First-principles data

Compound  Space group  System  Method  Remark  Result  measured
DyScS3  Pnma  -  r²SCAN+rVV10  -  bulk modulus 85 GPa  -
SnTa3O6  P63  -  DFT-r2SCAN  -  shear modulus 59 GPa; Young's modulus 146 GPa  -
ZrTaN2  P63/mmc  without spin polarization  DFT-r2SCAN  -  volume 11.2 Å³/atom  -
Cs2La6Ge5Se7  P-62m  (0001) slab  DFT-r2SCAN  -  surface energy 0.21 J/m2  -
Ta2ReAu2  I4/mmm  -  vdW-DF-cx  -  volume 16.6 Å³/atom  -
Sc7In3S12  C2/c  -  r²SCAN+rVV10  -  formation energy -1.84 eV/atom  -
Cu3Hf2Ta2O12  Pn-3  (210) surface  r²SCAN+U  may be polar  surface energy 1.59 J/m2  -
Pt6CuPb  Fm-3m  (111) slab  r²SCAN+rVV10  -  surface energy 1.62 J/m2  -
calcite-type SrCO3  -  -  the RPA on two polymorphs (on r²SCAN's orbitals)  -  energy above the other structure by the RPA 60 meV per atom  -
NaLi4CuAs2  P63mc  -  DFT-r2SCAN  -  computed least direct gap 0.63 eV  -
La15Cu16O45(BO3)  Cm  -  r²SCAN+U  -  density 6.96 g/cm³; energy above competing phases 60 meV/atom  -
Ba2CaSeO6  Fm-3m  (110) surface  DFT-r2SCAN  -  surface energy 1.20 J/m2  -
V3WNi2N  Fd-3m  -  DFT-r2SCAN  -  net magnetic moment 0.00 μB/atom  -
Co4TlAs12  Im-3  -  DFT-r2SCAN  -  density 7.72 g/cm³; cohesive energy 3.46 eV/atom; states at Fermi level 0.438 per eV per atom  -
Ti3ZnC2  P63/mmc  -  DFT-r2SCAN  -  net magnetic moment 0.00 μB/atom  -
Sc4Hf7N12  C2/m  -  DFT-r2SCAN  -  shear modulus 170 GPa; Young's modulus 412 GPa  -
Ba2Sr4Al3Sb3O18  I4/mmm  -  DFT-r2SCAN  -  formation energy -2.76 eV/atom  -
Ba16OsW7O40  Cm  -  DFT-r2SCAN  -  shear modulus 46 GPa; Young's modulus 119 GPa  -
PbNbF7  Pa-3  -  DFT-HSE06  -  computed band gap 6.19 eV  -
Sr3Zn2Sn2  Immm  -  DFT-r2SCAN  -  bulk modulus 38 GPa  -
Ba3Sr3In2Ir2O12  R32  (01-12) surface  DFT-r2SCAN  may be polar  surface energy 1.26 J/m2  -
Cd6(OH)S5Cl  P21/m  (001) slab  r²SCAN+rVV10  -  semilocal ionisation energy 7.18 eV; semilocal electron affinity 5.51 eV  -
Ba4Zn5As4O3  Pmna  (211) slab  DFT-r2SCAN  may be polar  surface energy 0.72 J/m2  -
KPa3P4  R-3m  (0001) surface  DFT-r2SCAN  -  surface energy 0.58 J/m2  -
Ca2ZrTe4  Pbam  -  r²SCAN+rVV10  -  net magnetic moment 0.00 μB/atom  -
inverse perovskite Sr3GeO  Pnma  -  the study of doping limits (r²SCAN, against HSE06's band edges)  -  p-type doping limit above the valence-band top -0.59 eV  -
Ti7V2Sn2C8  P3m1  -  DFT-r2SCAN  -  volume 11.6 Å³/atom  -
Na2MoO4  R-3  -  DFT-r2SCAN  -  volume 18.0 Å³/atom  Na2MoO4 (Fd-3m): volume 13.50 Å³/atom (298 K, diffraction)
Rb2Cu2TeS  Pmmn  -  DFT-r2SCAN  -  volume 34.4 Å³/atom  -
B5As4P  R3m  H_i  the study of a defect (r²SCAN, against HSE06's band edges)  -  defect's formation energy in mid-gap, under the growth that favours it 3.09 eV  -
La3Cu3Sb4  I-43d  -  DFT-r2SCAN  -  formation energy -0.95 eV/atom  -
CuGaGeSiP4  I-4  interstitial H  r²SCAN+rVV10, against HSE06's band edges  -  defect's donor level, below the conduction-band bottom 0.61 eV; defect's acceptor level, above the valence-band top 0.89 eV; defect's deepest level, from the nearer band edge 0.61 eV; formation energy of interstitial H⁺ at the valence-band top 1.13 eV  -